Q: What does DFT (LDA) give for trigonal Ge3C in P3m1?
A: The density of states within about 0.4 eV of the Fermi level is 0.154 states/eV per atom.

Task: estimate the rVV10 result for a 2D sheet of hexagonal PbBr2 in P6_3mc (1L nanosheet).
Answer: electron affinity 4.45 eV

In experiments on NiS (R3m), the volume is 14.02 Å³/atom (diffraction).
Q: What does DFT-PBE give for millerite (NiS) in R3m?
A: The volume is 14.0 Å³/atom.

Q: What does DFT-r2SCAN give for V_{Mg}^{×} in hexagonal MgGa3 in P6_3/mmc (24-atom supercell, Mg-rich conditions) (remark: doubtful)?
A: The defect formation energy is 0.24 eV.

Task: estimate the DFT (LDA) result for tetragonal Ca2SeO in P4/mmm.
Answer: volume 19.6 Å³/atom

Q: What does HSE06@PBE give for a (11-20)-oriented trigonal GaAl2N3 surface in P3m1 (7.8 Å slab)?
A: The ionization energy is 6.46 eV.

Experiment gives bulk ZnSe (wurtzite, P63mc) a band gap of 2.83 eV (300 K).
Task: estimate the DFT-PBEsol result for a (10-10)-oriented wurtzite ZnSe surface (3.5 Å slab).
Answer: computed band gap 2.29 eV

Task: estimate the PET-MAD-S 1.6 (machine-learned potential) result for tetragonal MoV4Si3 in I4/mcm.
Answer: shear modulus (Hill average) 115.2 GPa, Young's modulus (Hill average) 287.6 GPa, elastic constant C11 409.2 GPa, elastic constant C12 97.92 GPa, elastic constant C13 89.13 GPa and elastic constant C33 351.5 GPa

Q: What does revPBE give for a (100)-oriented tetragonal NaCuSe surface in P4/nmm (8.1 Å slab)?
A: The ionization energy is 3.23 eV.

Q: What does SevenNet-0 (machine-learned potential) give for As_{Se} (site 2 of 4) in rhombohedral Al2Se3 in R3 (1-in-24 replacement)?
A: The substitution energy is 0.98 eV.

Task: estimate the PW91 result for monoclinic TiNbAl6 in C2/m.
Answer: density of states within about 0.4 eV of the Fermi level 0.324 states/eV per atom

Q: What does DFT-PBEsol give for the (001) surface of α-PbO2-type GeO2 in Pbcn (9.7 Å film)?
A: The ionization energy is 7.54 eV.

Q: What does r2SCAN+D3(BJ) give for tetragonal SiSn in I-4m2?
A: The density of states within about 0.4 eV of the Fermi level is 0.084 states/eV per atom.

Task: estimate the DFT-PBE result for the (010) surface of GeSi2 in Imma (17.5 Å film, hydrogen-capped).
Answer: computed smallest direct gap 0.767 eV

Task: estimate the PW91 result for a (001)-oriented δ-HfN surface (9.1 Å slab) (remark: doubtful: it includes the strain energy of another functional's geometry).
Answer: surface energy 1.53 J/m2

Task: estimate the DFT-r2SCAN result for the (010) surface of Sb4SeTe5 in C2/m (6.3 Å film).
Answer: work function 4.89 eV